| formula | symmetry | system | method | calculated VBM–CBM gap [eV] | experimental value |
|---|---|---|---|---|---|
| ordered Si$_{0.5}$Ge$_{0.5}$ | Amm2 | (010) surface, 13.9 Å film, hydrogen-capped | DFT-HSE06 | 1.48 | Si0.5Ge0.5 (alloy, amorphous): optical gap 1.43 eV (film, hydrogenated a-Si,Ge:H, about 50 at.% Ge, magnetron sputtered, Tauc plot) |
| SrCaPBr | P4/mmm | (110) surface, 6.1 Å film | DFT-HSE06 | 1.73 | - |
| Na3As-type Li$_{3}$P | - | (11-20) surface, 4.2 Å film | HSE06@PBE | 1.43 | - |
| CoSi | - | (001) film, about 9 Å thick, with Ni for the outermost Co | DFT-PBEsol | 0.00 | - |
| AlGa$_{3}$PBi$_{2}$Sb | Cm | - | DFT-HSE06 | 0.34 | - |
| HInO$_{2}$ | Pmn2$_{1}$ | (100) surface, 9.9 Å film | DFT-PBEsol | 1.73 | HInO2 (Pmn21): optical gap 3.7 eV (at an unstated temperature, by diffuse reflectance, on a powder) |
| BiSbSe2Te | R3m | - | HSE06@PBE | 0.62 | BiSbSe2Te (tetradymite solid solution, R-3m): band gap 0.3 eV (77 K, scanning tunneling spectroscopy) |
| 1T-HfS$_{2}$ | - | 2D sheet, 3 layers | DFT (LDA) | 0.91 | bulk HfS2 (1T layered, P-3m1): band gap 2.0 eV |
| AgReO4 | I41/a | (001) surface, 5.8 Å film | PW91 | 2.48 | - |
| Sb$_{2}$Te$_{3}$ | Pnma | 2D sheet, 1 layer | PBE+D3(BJ) | 0.77 | bulk Sb2Te3 (layered quintuple-layer structure, R-3m): band gap 0.2 eV (scanning tunneling spectroscopy) |
| LiAg$_{2}$ | - | slab cut parallel to the (001) plane, about 14 Å thick ({0001} on the underlying hexagonal axes), with Au for the outermost Ag | PBE+D3(BJ) | 0.00 | - |
| In$_{3}$Al$_{2}$PAs$_{4}$ | Cm | - | HSE03 | 1.08 | - |
| In$_{2}$AlAs$_{3}$ | Imm2 | (010) surface, 12.6 Å film | HSE06@PBE | 1.58 | - |
| Hf$_{2}$ZrSTe$_{5}$ | Cm | - | r²SCAN+D3(BJ) | 0.00 | - |
| InZrCN | P4/mmm | (110) surface, 7.0 Å film | DFT (LDA) | 0.00 | - |
| YAl$_{3}$N$_{4}$ | C2/m | (100) surface, 19.8 Å film | DFT-PBEsol | 1.13 | - |